Calculated properties

Crystal & Symmetry & Case & experimental value & Method & Volume [Å³/atom] \\
\hline
D0a MoNi$_{3}$ & - & - & volume = 11.90 Å³/atom (diffraction) & GGA-PBEsol & 11.4 \\
Mg$_{3}$MnO$_{4}$ & Pmmm & +1.6% equibiaxial strain in (010) & - & PET-OMat-S (machine-learned potential) & 10.3 \\
Al$_{2}$Se$_{5}$ & C2/m & under 1.5 GPa & - & PET-MAD-S 1.6+D3(BJ) (machine-learned potential) & 23.5 \\
Ba$_{2}$InSbP & P2$_{1}$/m & under 0.5 GPa & - & GGA-PBEsol & 33.9 \\
CaBiSe$_{2}$Br & C2/m & +1.5% equibiaxial strain in (001) & - & MACE-MPA-0+D3(BJ) (machine-learned potential) & 29.9 \\
H$_{8}$As$_{2}$ClF & F$\bar{4}$3m & - & - & r²SCAN & 11.6 \\
ReNiSn & P$\bar{4}$3m & - & - & GGA-PBEsol & 16.4 \\
RuRh$_{2}$In$_{3}$ & I4/mmm & 56% unlike-species pairs, I4/mmm ordering & - & r²SCAN & 16.5 \\
HfZr$_{6}$N$_{7}$ & R$\bar{3}$m & under 9 GPa & - & GGA-PBEsol & 11.4 \\
Hf$_{3}$Nb$_{3}$Pt$_{2}$ & Pmm2 & uniaxial [010] strain of -4.5% & - & GGA-PBEsol & 17.4 \\
zinc sulfide (ZnS) & P6$_{3}$/mmc & - & ZnS (16-layer polytype, P63mc): volume = 19.78 Å³/atom (diffraction) & GGA-PBEsol & 19.2 \\
Hf$_{4}$VSSe$_{9}$ & P3m1 & - & - & r2SCAN+D3(BJ) & 24.0 \\
Ga$_{2}$Al$_{2}$BAs$_{5}$ & R3m & uniaxial [0001] strain of -3.6% & - & HSE06 & 20.6 \\
Nb$_{7}$Ni$_{6}$ & R$\bar{3}$m & - & - & PET-OMat-S (machine-learned potential) & 14.6 \\
Fe4TiSi3 & P4/mmm & -2% biaxial strain in the (001) plane & - & GGA-PBEsol & 10.4 \\
tungsten dioxydibromide (WO$_{2}$Br$_{2}$) & P4/mmm & - & - & GGA-PBEsol & 25.0 \\